GaIn3P3Sb (Amm2); SOGGA11; Debye temperature from elastic constants: 229.0 K
MgCd2HgSe4 (P3m1); GGA-PBEsol (remark: doubtful: the gap is so narrow that the bands may be inverted); electron effective mass m*: 0.04 mₑ
TlCdCrCl6 (P312); DFT-LDA; electron effective mass m*: 1.13 mₑ
3R-GaSe, at 3 GPa; PET-OMAD-S+D3(BJ) (machine-learned potential); V/N: 21.4 Å³/atom; vs experiment: GaSe (P63/mmc) at ambient pressure: volume = 24.24 Å³/atom (diffraction)
Ag2CuSn (P4/mmm); PET-OMat-S (machine-learned potential); enthalpy of formation: 0.06 eV atom⁻¹
EuI2 (Pnma); HSE06 hybrid DFT; hole conductivity effective mass (directional harmonic mean): 2.138 mₑ; maximum spin magnetic moment on a single atom: 6.963 μ_B
Rb2K2CdBi2 (R-3m), +2% biaxial strain in the (10-10) plane; GGA-PBEsol (remark: doubtful: the gap is so narrow that the bands may be inverted); hole conductivity effective mass (directional harmonic mean): 1.205 mₑ
Mg4SSe2Te (Aem2); N12; optical extinction coefficient at a wavelength of 193 nm: 1.889; directionally averaged long-wavelength refractive index: 2.180
cytosine monohydrate (C4H7N3O2) (P21/c); r2SCAN+D3(BJ) (remark: doubtful); electron effective mass m*: 7.64 mₑ
HfZrTaSe6 (P3m1); HSE06+D3(BJ); theoretical band gap: 0.00 eV
zinc-blende CdS; r2SCAN meta-GGA; volumetric mass density: 4.702 g/cm³; average distance from each atom to its closest neighbor: 2.549 angstrom; unit-cell parameter a: 5.887 angstrom; average distance from the Cd site to its 4 nearest neighbors: 2.549 angstrom; vs experiment: density = 4.82 g/cm³ (cubic), a = 5.825 Å (zincblende, 298 K)
Hf5Se9Te (P3m1), +2% biaxial strain in the (0001) plane; r2SCAN+D3(BJ); V/N: 26.4 Å³/atom